## Pt2Ni3B2 in C2/m, at 4.5 GPa
DFT-PBEsol results
calculated band gap: 0.0 eV

## KGaSiS4 in C2
DFT (LDA) results
calculated band gap: 2.8 eV

## hexagonal KBaSb in P6̄2m
MN12-SX results
calculated band gap: 1.2 eV

## Cs2ZnS2 in Ibam, on the lattice of Rb2ZnS2
DFT-HSE06 results
calculated band gap: 4.0 eV

## rhombohedral MoPt₄ in R3̄m
DFT-PBEsol results
calculated band gap: 0.0 eV

## monoclinic O in C2/m
DFT-r2SCAN results
calculated band gap: 1.2 eV

## triclinic FePt₃Ni₂ in P1̄, C2/m ordered phase
DFT-HSE06 results
calculated band gap: 0.0 eV

## rhombohedral CuAlS₂ in R3m
DFT-r2SCAN results
calculated band gap: 1.6 eV
measured: CuAlS2 (I-42d): band gap 3.5 eV (optical absorption and thermoreflectance)

## monoclinic GaBr₂ in Cm, in the unit cell of GaI₂
DSH results
calculated band gap: 5.8 eV

## monoclinic In₃Al₂Sb₃As₂ in Cm
r2SCAN+rVV10 results
calculated band gap: 0.5 eV

## CdZn5 in Cmmm
DFT-r2SCAN results
calculated band gap: 0.0 eV

## orthorhombic BeZnSeTe in Pmm2
GW (G0W0 from PBEsol) results
calculated band gap: 2.3 eV

## monoclinic Pt₂NiAgCo₈ in P2/m
DFT-HSE06 results
calculated band gap: 0.0 eV

## trigonal BaTeWO₆ in P3
DFT-PBEsol results
calculated band gap: 2.9 eV

## cubic Cr₃Fe in Pm3̄n
LDA (VWN) results
remark: doubtful
calculated band gap: 0.0 eV

## tetragonal Pb₂SnSiAs₄ in I4̄, in the unit cell of Pb₂SnSiP₄
DFT-HSE06 results
calculated band gap: 0.4 eV